Simulation summary

K3LiGe4 (Pnma) | DFT-HSE06 | calculated bandgap energy: 1.71 eV
Fe2IrB2 (P4/mbm) | DFT-r2SCAN | calculated bandgap energy: 0.00 eV
cubic ordered InAs0.75P0.25 (P-43m, No. 215) | DFT-HSE06 | calculated bandgap energy: 0.66 eV
CoBrF (Pmn21) | DFT-HSE06 | calculated bandgap energy: 3.15 eV
cubic CsGeI3 | DFT-HSE06 | calculated bandgap energy: 0.86 eV [experimental value: CsGeI3 (R3m): band gap 1.6 eV]
tetragonal CuLi3Mn4P4 (P-42m, No. 111) | DFT-HSE06 | calculated bandgap energy: 1.19 eV
triclinic CrO6Sc2Zn (P-1, No. 2) | r2SCAN+U | calculated bandgap energy: 1.56 eV
triclinic CCuFe (P-1, No. 2) | DFT-r2SCAN | calculated bandgap energy: 0.00 eV
C5H4 (I-42m) | DFT-HSE06 | calculated bandgap energy: 4.99 eV
tetragonal Ag2CoFe (P4mm, No. 99) | DFT-r2SCAN | calculated bandgap energy: 0.00 eV
monoclinic O6Pd2Ti (P2/m, No. 10) | r2SCANh | calculated bandgap energy: 0.97 eV
orthorhombic Fe6Ga5Nb (Cmmm, No. 65) | BEEF-vdW | calculated bandgap energy: 0.00 eV
orthorhombic As2Ba3Mn2Te2 (Pnma, No. 62) | DFT-HSE06 | calculated bandgap energy: 1.90 eV
rhombohedral Bi6IrO12 (R-3, No. 148) | DFT-r2SCAN | calculated bandgap energy: 0.63 eV
orthorhombic MnO4U (Imma, No. 74) | r2SCAN+U | calculated bandgap energy: 0.68 eV
rhombohedral Fe4GaIr3 (R-3m, No. 166) | DFT-r2SCAN | calculated bandgap energy: 0.00 eV